First-principles data

Ni2Pd8Fe [C2/m]
functional: HSE06
mean density of states in a window of roughly ±0.4 eV centred on EF: 0.389 states/eV per atom
spin polarisation of the electronic states near the Fermi level: -50.09 %
maximum spin magnetic moment on a single atom: 3.830 μB

Zn2PBr [I-42d]
functional: r²SCAN
elastic stiffness constant C44: 24.61 GPa
isotropic Poisson ratio (VRH): 0.323
longitudinal sound velocity vl (polycrystalline): 4.141 km s⁻¹
polycrystalline shear wave velocity: 2.117 km s⁻¹
Debye temperature ΘD from the average sound velocity: 247.0 K

PtRhYSi2 [I-4m2], neutral interstitial Rh (Rh_i), 25-site supercell, all Δμ = 0 relative to the elemental phases
functional: PET-MAD-S 1.6 (machine-learned potential)
formation enthalpy: 2.1 eV

VSnO4 [I41md], (110) surface, 4.6 Å film
functional: r²SCAN
net magnetization: 0.0 μ_B/atom

Pt8Co [I4/mmm]
functional: EAM (force field)
lowest q = 0 optical phonon frequency ν_opt (minus sign if imaginary): 82.07 cm-1

In4CuAg [Fmmm]
functional: r²SCAN
mean density of states in a window of roughly ±0.4 eV centred on EF: 0.342 states/eV per atom

CoVSrP2 [I-4m2]
functional: PBEsol+SOC
net magnetization: 0.1 μ_B/atom

Zr2CrZn [P4/mmm]
functional: PBEsol+DMFT
largest lasting magnetic moment of any d shell in the paramagnetic regime: 0.806 μB
largest instantaneous d-shell magnetic moment: 2.113 μB

Ga2Ba5Sb [Fmmm], Ba-site La (LaBa) (4-fold site), 1/20 substitution
functional: r²SCAN
a-axis length: 12.27 Å
lattice constant b: 12.30 Å
lattice constant c: 16.90 Å
doped-site bond distance d_avg, averaged over the 4 nearest neighbours: 3.378 Å
per-atom volume change ΔV/V0: -1.045 %

Bi6AuPd3Sb2 [R-3]
functional: GGA-PBEsol
bulk modulus: 85 GPa

Pd2La2Si3Ge [Amm2]
functional: GGA-PBEsol
volume: 19 Å³ per atom

brannerite Ti2UO6, Ti-site Bi (BiTi), 1/8 substitution
functional: MACE-MPA-0 (machine-learned potential)
ΔE_sub: 5.2 eV

NiTi3S6 [P-31c], Ti-site Hf (HfTi) (site 2 of 2), 1/12 substitution
functional: SevenNet-l3i5 (machine-learned potential)
ΔE_sub: -0.3 eV

NbSr6O8 [I4/mmm], O-site S (SO) (6-fold site), 1/16 substitution
functional: GGA-PBEsol
ΔE_sub: 3.2 eV

Sn4PSe3 [I4/mmm], (100) surface, 11.6 Å film
functional: GGA-PBEsol
E_vac − EF: 4.3 eV

TeS [P212121], P substituting for Te (site 2 of 2), 1 in 16
functional: r2SCAN+D3(BJ)
a-axis length: 6.542 Å
lattice constant b: 7.327 Å
lattice constant c: 10.47 Å
doped-site bond distance d_avg, averaged over the 2 nearest neighbours: 2.088 Å
per-atom volume change ΔV/V0: -3.623 %

monoclinic NiMnLa2O6, (010) surface, thickness t = 10.8 Å
functional: HSE06
calculated band gap: 2.4 eV
observed: bulk NiMnLa2O6 (P21/c): band gap = 1.4 eV

SnZr2 [Pnma], (100) surface, thickness t = 5.9 Å
functional: GGA-PBEsol
calculated band gap: 0.0 eV

KClF2 [R-3m]
functional: GGA-PBEsol
remark: doubtful
hole eff. mass (directional harmonic avg.): 3.328 m₀

BaGe2P2 [P42mc]
functional: r²SCAN
a-axis length: 7.661 Å
lattice constant c: 8.538 Å
observed: a = 7.618, c = 8.5 Å (single crystal, X-ray diffraction)

Ga2AgPt2 [P4/mbm]
functional: r2SCAN+SOC
enthalpy of formation: -0.5 eV atom⁻¹

AlGa3N2Sb2 [P1], neutral N vacancy (VN) (site 2 of 4), cell size N_atoms = 32
functional: r²SCAN
mean density of states in a window of roughly ±0.4 eV centred on EF: 0.191 states/eV per atom

AgPtLa2Mg4 [Amm2], (110) surface, thickness t = 7.8 Å
functional: r²SCAN
mean density of states in a window of roughly ±0.2 eV centred on EF: 0.715 states/eV per atom

NiCo2W [I4/mmm], (100) surface, thickness t = 9.0 Å
functional: HSE06
mean density of states in a window of roughly ±0.2 eV centred on EF: 0.703 states/eV per atom

GaIn4BAs6 [Pm]
functional: LDA
remark: doubtful: the cell and its end members may not have kept one structure
ΔH_mix relative to In5BAs6 (Pm) and Ga5BAs6 (Pm): 9.286 meV/atom

In2Ag8Mg [C2/m], (100) surface, thickness t = 13.9 Å
functional: r²SCAN
E_vac − EF: 4.2 eV

CdV2Cl6 [C2/m], vanadium-site Cr (Cr_V), 1/6 substitution
functional: PBEsol+DMFT
remark: not the ground state
largest lasting magnetic moment of any d shell in the paramagnetic regime: 3.938 μB
largest instantaneous d-shell magnetic moment: 3.982 μB

α-VLi7N4, neutral vanadium vacancy (Vac_V), cell size N_atoms = 48
functional: HSE06
calculated largest energy gap near the Fermi level: 2.094 eV
calculated highest occupied to lowest unoccupied eigenvalue gap: 0.080 eV
net spin magnetic moment per cell: 5 μB
maximum spin magnetic moment on a single atom: 0.932 μB

Mg4ScTi3Rh4Pt4 [P-42m]
functional: r²SCAN
remark: doubtful: the cell and its end members may not have kept one structure
ΔH_mix relative to MgScRhPt (P-42m) and MgTiRhPt (P-42m): -2.566 meV/atom

D024 TiPt3 [P63/mmc], (0001) surface, 6.7 Å film
functional: HSEsol
mean density of states in a window of roughly ±0.2 eV centred on EF: 0.543 states/eV per atom

Ga3NP2 [Imm2], (010) surface, thickness t = 5.5 Å
functional: r²SCAN
calculated lowest direct bandgap: 0.916 eV

Sc3Sb2S [P-3m1]
functional: v2-sregTM
calculated band gap: 0.0 eV